We ran PBE on Ir3Ni5 [Cmm2] and found that its density of states within about 0.2 eV of the Fermi energy is 1.595 states/eV per atom.
When ordered PbS0.5Se0.5 [No. 166] is calculated with r²SCAN, the calculated E_g (direct) is 0.664 eV. In experiments on PbS0.5Se0.5 (alloy, Fm-3m), the band gap is 0.33 eV (300 K).
When BaCaTi2O6 [No. 123] (+2% axial strain in the [001] direction) is calculated with PBEsol, the volume is 12.1 Å³/atom.
We ran LDA on fluorite PrO2 and found that its density of states within about 0.2 eV of the Fermi energy is 2.757 states/eV per atom, its Fermi velocity averaged over the Fermi surface is 0.404 10⁵ m/s, its DOS spin polarization near E_F is 100 % and its largest local spin magnetic moment μ_spin is 1.130 μ_B. In the lab, it shows an ordered moment of 0.6 μB (for Pr, low temperature, approximate value).
We ran GFN1-xTB (tight binding) on Si6GeSn5 [No. 156] and found that its G_Hill is 19.30 GPa, its VRH-averaged elastic modulus E is 52.41 GPa, its C11 is 80.52 GPa, its C12 is 46.95 GPa, its C13 is 46.76 GPa and its C33 is 120.5 GPa.
We ran MACE-MPA-0+D3(BJ) (machine-learned potential) on ordered In0.5Ga0.5Te [No. 187] and found that its volume is 32.3 Å³/atom.
When VWO5 [No. 107] (pressurized to 6 GPa) is calculated with PBE, the density of states within about 0.2 eV of the Fermi energy is 0.310 states/eV per atom.
When RuCo2NiSi8 [P2/m] (-0.5% biaxial strain in the (001) plane) is calculated with PBEsol, the density of states within about 0.4 eV of the Fermi energy is 0.338 states/eV per atom, the E(ε) − E(0) is 0.564 meV/atom and the average in-plane normal stress (+ tensile, − compressive) is -1.335 GPa.
When ordered WS1.5Se0.5 [No. 31] is calculated with GFN1-xTB (tight binding), the volume is 17.5 Å³/atom.
When Fe4Co [No. 139] is calculated with revPBE, the density of states within about 0.2 eV of the Fermi energy is 1.081 states/eV per atom, the DOS spin polarization near E_F is -52.96 % and the largest local spin magnetic moment μ_spin is 2.510 μ_B.
We ran PBEsol on orthorhombic MgSiN2 [No. 33] (ε_biax = +1.2% in the (010) plane) and found that its ε(0) is 8.9. Experimentally, unstrained MgSiN2 (Pna21) has a static permittivity of 9.5 (powder).
When Zr2AlC MAX phase is calculated with revTPSS (remark: doubtful: it includes the strain energy of another functional's geometry), the formation energy is -0.76 eV atom⁻¹.